According to DFT-LDA, WC (P63mc) (+1.2% biaxial strain in the (0001) plane) has a mean density of states in a window of roughly ±0.2 eV centred on E_F of 0.450 states/eV per atom, a strain energy per atom of 6.283 meV/atom and an average in-plane normal stress (+ tensile, − compressive) of 7.708 GPa.
According to GGA-PBEsol, D019 yttrium trialuminide (-1.2% isotropic strain within the (0001) plane) has a mean density of states in a window of roughly ±0.2 eV centred on E_F of 0.389 states/eV per atom and an average in-plane normal stress (+ tensile, − compressive) of -1.922 GPa.
According to GGA-PBEsol, L12 Pt3Fe (Pm-3m) (remark: not the ground state) has a mean density of states in a window of roughly ±0.2 eV centred on E_F of 1.155 states/eV per atom, a mean magnitude of the group velocity on the Fermi surface of 3.146 10⁵ m/s, a spin polarisation in the vicinity of the Fermi level of -38.38 %, a Hill shear modulus of 90.98 GPa, an E_VRH of 244.1 GPa and a single-crystal elastic constant C12 of 213.4 GPa.
At the GGA-PBEsol level, B2 AgZn shows a mean density of states in a window of roughly ±0.2 eV centred on E_F of 0.243 states/eV per atom, a mean magnitude of the group velocity on the Fermi surface of 14.66 10⁵ m/s, a Hill shear modulus of 26.56 GPa, an E_VRH of 73.92 GPa, a single-crystal elastic constant C11 of 120.3 GPa and a single-crystal elastic constant C12 of 110.4 GPa. Experimentally, AgZn (Pm-3m) has a C11 of 101.9 GPa (ultrasonic pulse-echo data of Matsuo 1980).